Calculated properties

Q: What does PBEsol give for Fe2PtNi (I4/mmm)?
A: The magnetic moment is 1.60 Bohr magnetons per atom.

Task: estimate the HSE06 result for FeCo₅Al₄ (P4/mmm).
Answer: magnetic moment 0.61 Bohr magnetons per atom

Task: estimate the r2SCAN-L result for SrPb₃V₂O₈ (Amm2).
Answer: magnetic moment 0.14 Bohr magnetons per atom

Q: What does HSE12s give for the (100) face of IrRh₂Co₄ (C2/m) (12.7 Å film)?
A: The magnetic moment is 1.59 Bohr magnetons per atom.

Task: estimate the LDA result for the (101̄0) face of LiTl₂TiCl₆ (R3̄) (6.0 Å film).
Answer: magnetic moment 0.10 Bohr magnetons per atom

Task: estimate the HSE06 result for Hf₂Mn₃Ge (P6₃/mmc).
Answer: magnetic moment 1.25 Bohr magnetons per atom

Q: What does vdW-DF2 give for the (100) face of VAlO₃ (P2₁/m) (4.9 Å film) (remark: not the ground state)?
A: The magnetic moment is 0.40 Bohr magnetons per atom.

Task: estimate the PBEsol result for the (001) face of RbSmC₂O₆ (C2/c) (6.7 Å film).
Answer: magnetic moment 0.50 Bohr magnetons per atom

Q: What does OFR2 give for CrAu₈Ag₂ (P1̄) (remark: not the ground state)?
A: The magnetic moment is 0.36 Bohr magnetons per atom.

Q: What does LDA give for the (100) face of Fe₃Ir (Pmmn) (8.0 Å film) (remark: doubtful)?
A: The magnetic moment is 0.44 Bohr magnetons per atom.

Task: estimate the PBEsol result for the (010) face of NdY₃S₆ (P2₁/m) (3.9 Å film).
Answer: magnetic moment 0.30 Bohr magnetons per atom

Q: What does LDA give for Ni₂Pd₂Cu (Cmcm)?
A: The magnetic moment is 0.35 Bohr magnetons per atom.

Q: What does PBEsol give for GdCuOSe (P4/nmm)?
A: The magnetic moment is 1.75 Bohr magnetons per atom.

Q: What does HSE06 give for the (010) face of Ir₃Co₄ (P1̄) (10.4 Å film) (remark: doubtful: the cells may be in different spin or electronic states, so their differences needn't come from the stated change)?
A: The magnetic moment is 1.62 Bohr magnetons per atom.

Task: estimate the HSE06 result for a (101̄0) slab of Mg₂Co₃Ga (about 8 Å thick (on the ordered crystal's own axes), with Cu for the outermost Co).
Answer: magnetic moment 0.81 Bohr magnetons per atom

Task: estimate the PBEsol result for the (112̄0) face of Eu₂H₃Br (P3̄m1) (5.9 Å film).
Answer: magnetic moment 2.33 Bohr magnetons per atom

Q: What does HSE06 give for the (100) face of Fe₄CoPt₃ (I4/mmm) (3.8 Å film) (remark: doubtful: the cells may be in different spin or electronic states, so their differences needn't come from the stated change)?
A: The magnetic moment is 2.11 Bohr magnetons per atom.

Task: estimate the LDA result for the (110) face of Fe₄PdNi₅ (Pmmm) (8.2 Å film).
Answer: magnetic moment 1.46 Bohr magnetons per atom

Q: What does PBEsol give for orthorhombic lanthanum vanadium trioxide (remark: not the ground state)?
A: The magnetic moment is 0.40 Bohr magnetons per atom.

Task: estimate the PBEsol+U result for half-Heusler ErAuSn (F4̄3m).
Answer: magnetic moment 1.01 Bohr magnetons per atom

Task: estimate the LDA result for the (001) surface of CmAs (Fm-3m) (14.5 Å film).
Answer: magnetic moment 3.47 Bohr magnetons per atom

Q: What does HSE06 give for SrMnO3 (Pm-3m)?
A: The magnetic moment is 0.60 Bohr magnetons per atom.

Task: estimate the PBEsol+SOC result for GdF3 (Pnma).
Answer: magnetic moment 1.74 Bohr magnetons per atom
Experiment gives GdF3 (Pnma) a saturation moment per atom of 1.75 μB (powder, 2 K, VSM magnetometry).

Q: What does r²SCAN give for LiTiSi2O6 (C2/c)?
A: The magnetic moment is 0.10 Bohr magnetons per atom.